First-principles data

- VGdO₄ (space group P4/nbm, no. 125), -3% uniaxial strain along [110]: HSE06 V/N 11.9 Å3/atom [measured: unstrained VGdO4 (I41/amd): volume 13.86 Å³/atom (293 K, diffraction)]
- In₂Mg₂BrCl₅ (space group I4/mmm, no. 139): r2SCAN heat of formation -1.62 eV atom⁻¹
- Ni₅V (space group C2/m, no. 12), +1.5% uniaxial strain along [001], other dimensions held: r2SCAN electronic density of states near the Fermi level (within about 0.2 eV) 1.008 states/eV per atom
- Tl2PdCl3Br (space group Amm2): HSE06 heat of formation -0.94 eV atom⁻¹